Computed values

Task: estimate the GGA-PBEsol result for a (10-10)-oriented film of Mg-La-Cu compound MgLaCu2 (approximately 8 Å thick, with Ag on the outermost Cu sites).
Answer: calculated band gap 0.00 eV

Q: What does SevenNet-l3i5 (machine-learned potential) give for C15 YbIr2?
A: The volume is 17.8 Å³/atom.
In the lab, YbIr2 (Fd-3m) shows a volume of 17.37 Å³/atom (diffraction).

Task: estimate the Hartree-Fock result for an O-for-Se substitution (O(Se)) in tetradymite-type Bi2Te2Se (R-3m) (1 of 7 replaced).
Answer: calculated widest gap near the Fermi level 5.409 eV and calculated gap between filled and empty levels 5.409 eV
Experimentally, undoped Bi2Te2Se (kawazulite, rhombohedral tetradymite-type, R-3m) has a band gap of 0.3 eV (single crystal, 295 K, infrared reflectance with Kramers-Kronig analysis).

Q: What does LDA give for a Be-for-Bi substitution (Be(Bi)) (3-fold site) in laitakarite (Bi4Se3) (1 of 16 replaced) (remark: doubtful)?
A: The net spin moment of the cell is 0.001 μB and the largest spin moment on one atom is 0.000 μB.

Task: estimate the GGA-PBEsol result for a F-for-S substitution (F(S)) (next to 1 Mo and 2 W) in orthorhombic WMoS2Se2 (Pmm2) (1 of 8 replaced).
Answer: net spin moment of the cell 1 μB and largest spin moment on one atom 0.826 μB

Task: estimate the SCAN+rVV10 result for the (11-20) surface of trigonal lithium barium aluminum fluoride (LiBaAlF6) (P312) (10.3 Å thin film).
Answer: ionization energy 8.30 eV

Task: estimate the rev-vdW-DF2 result for the (001) surface of Li2O (P42/mnm) (18.4 Å film).
Answer: calculated smallest direct gap 3.151 eV

Q: What does rev-vdW-DF2 give for tetragonal Nb-Zn-Al compound NbZn2Al (P4/mmm)?
A: The density of states within about 0.4 eV of the Fermi level is 0.248 states/eV per atom.

Q: What does SevenNet-l3i5+D3(BJ) (machine-learned potential) give for an In-for-Ge substitution (In(Ge)) in double perovskite MgLa2GeO6 (1 of 4 replaced)?
A: The substitution energy is 2.79 eV.

Q: What does OFR2 give for the (100) surface of monoclinic ScSeS (P2_1) (14.7 Å thin film) (remark: doubtful: the cells may differ in a second way, such as a distortion that only some of them made, so their differences needn't come from the stated change)?
A: The calculated band gap is 0.78 eV.

Q: What does rSCAN give for a neutral Mo-site vacancy (V(Mo)) (next to 3 S and 3 Se) in trigonal Mo2SSe2Te (P3m1) (calculated in a cell of 24 atoms) (remark: doubtful: the moment doesn't fit the electron count, so bands are partly filled on this k-mesh)?
A: The net spin moment of the cell is 1.873 μB and the largest spin moment on one atom is 0.343 μB.

Q: What does vdW-DF2 give for tetragonal Sc-In-Al compound Sc5In2Al (I4/mmm)?
A: The density of states within about 0.4 eV of the Fermi level is 1.229 states/eV per atom.

Task: estimate the r²SCAN+rVV10+SOC result for an atomically thin sheet of rhombohedral uranium difluoride dioxide (R-3m) (4-layer stack).
Answer: ionization energy 8.98 eV

Q: What does r²SCAN give for cubic calcium indium fluoride (CaInF6) (Fm-3m)?
A: The calculated band gap is 0.00 eV.

Task: estimate the GGA-PBEsol result for a neutral Al-site vacancy (V(Al)) in tetragonal La-Au-Al compound La2Au2Al (P4/mbm) (30-site supercell, all Δμ = 0 relative to the elemental phases).
Answer: formation energy 1.42 eV

Q: What does LDA give for W substituting for Co in Mn2CoAl (F-43m) (25% W) (remark: doubtful: the moment doesn't fit the electron count, so bands are partly filled on this k-mesh)?
A: The net spin moment of the cell is 23.85 μB and the largest spin moment on one atom is 2.968 μB.

Q: What does r²SCAN+D3(BJ) give for orthorhombic Y-Sc-Rh-Pd compound YSc5Rh3Pd3 (Imm2) (remark: doubtful: it includes the strain energy of another functional's geometry)?
A: The energy of mixing from Sc2RhPd and Y2RhPd in the Fm-3m structure is 17.17 meV/atom.

Task: estimate the HSE result for the (11-20) surface of hexagonal potassium lithium sulfide (KLiS) (P6_3/mmc) (4.2 Å thin film).
Answer: surface energy 0.41 J/m2

Q: What does GGA-PBEsol give for a neutral Zr antisite on the Al site (Zr(Al)) in trigonal zirconium aluminum phosphide (Zr6Al2P) (P31m) (54-site supercell, all Δμ = 0 relative to the elemental phases)?
A: The formation energy is 1.45 eV.

Q: What does r²SCAN give for Ge substituting for As in BaTa2As2O11 (R-3m) (12.5% Ge)?
A: The lattice constant a is 5.470 Å, the lattice constant c is 28.84 Å and the change in volume per atom is 0.122 %.

Task: estimate the r²SCAN result for the (100) surface of Pt8Ni (I4/mmm) (16.5 Å film).
Answer: density of states within about 0.2 eV of the Fermi level 1.238 states/eV per atom, spin polarisation near the Fermi level -16.17 % and largest spin moment on one atom 1.212 μB

Task: estimate the r²SCAN result for a neutral Zr antisite on the Ru site (Zr(Ru)) in tetragonal zirconium ruthenium germanide (Zr2RuGe2) (P4/mbm) (30-site supercell, all Δμ = 0 relative to the elemental phases).
Answer: formation energy 1.78 eV

Q: What does GGA-PBEsol give for the (100) surface of tetragonal ordered In0.4Al0.6Sb (I-4m2) (6.7 Å thin film) (remark: doubtful)?
A: The work function is 4.75 eV.

Q: What does r²SCAN give for Ge substituting for Sb in Al2PSb (I-42d) (1 in 10)?
A: The lattice constant a is 5.813 Å, the lattice constant c is 11.52 Å, the mean distance from the doped site to its 4 nearest neighbours is 2.475 Å and the change in volume per atom is -0.969 %.